DFT (LDA) gives layered CoLiO₂ (R3̄m) (+1.5% uniaxial strain along [0001]) a theoretical minimum direct band gap of 0.990 eV.

Measurements on PbSnO3 (Fd-3m) at ambient pressure find a band gap of 2.8 eV (powder, UV-vis diffuse reflectance). HSE06@PBE predicts that cubic perovskite PbSnO3 (Pm-3m) (at 9 GPa) has a theoretical minimum direct band gap of 4.130 eV.

Measurements on OZn (F-43m) find a band gap of 3.27 eV (zinc blende). GW (G0W0@PBE) predicts that B3 OZn has a theoretical minimum direct band gap of 1.812 eV.

In the lab, unstrained CdSe (P63mc) shows a band gap of 1.7 eV (300 K). DFT-PBE gives wurtzite CdSe (P63mc) (+3% uniaxial strain along [0001]) a theoretical minimum direct band gap of 0.422 eV.

HSE06@PBE predicts that Li₃N (P6/mmm) (+0.5% uniaxial strain along [0001]) has a theoretical minimum direct band gap of 2.268 eV.

When MoSe1.5Te0.5 (alloy, P63/mmc) is measured, the optical gap is 1.42 eV (1 layer, photoluminescence peak). vdW-DF-C09 predicts that ordered MoSe₁.₅Te₀.₅ (P3m1) (-1% uniaxial strain along [11-20]) has a theoretical minimum direct band gap of 1.106 eV.

HSE03 gives BaClH (P6₃/mmc) a theoretical minimum direct band gap of 4.376 eV.

hybrid DFT (HSE06) predicts that YScAlN3 (Cm) (+3% uniaxial strain along [010], other dimensions held) has a theoretical minimum direct band gap of 2.072 eV.

PBE0@PBE gives ordered SnS₁.₇₅Se₀.₂₅ (R3m) (+1.5% uniaxial strain along [1-100]) a theoretical minimum direct band gap of 2.424 eV.

DFT (LDA) gives Mg2CdZnO4 (P3m1) (+3.6% biaxial strain in the (11-20) plane, other dimensions held) a theoretical minimum direct band gap of 0.722 eV.

r2SCAN+D4 gives Al₂O₆SiZn (P3̄m1) a theoretical minimum direct band gap of 1.124 eV.

HSE06@PBE predicts that Br₃Cl₃Cs₃KRb₂ (Cmm2) (+1.2% biaxial strain in the (010) plane) has a theoretical minimum direct band gap of 5.335 eV.